Simulation summary

compound & space group & system & theory & average volume per atom [Å3/atom] & measured \\
\hline
monoclinic Ge$_2$SiN$_4$ & Cc & -0.75% biaxial strain in the (001) plane & DFT-PBEsol & 10.6 & - \\
BaSi & Cmcm & - & DFT-PBEsol & 30.0 & volume 30.97 Å³/atom (diffraction) \\
rhombohedral HSbTe$_3$ & R$\bar{3}$ & - & PET-OMat-S (machine-learned potential) & 26.3 & - \\
rhombohedral Li$_2$BiNbO$_6$ & R3 & +1% uniaxial strain along [0001] & DFT-PBEsol & 11.1 & - \\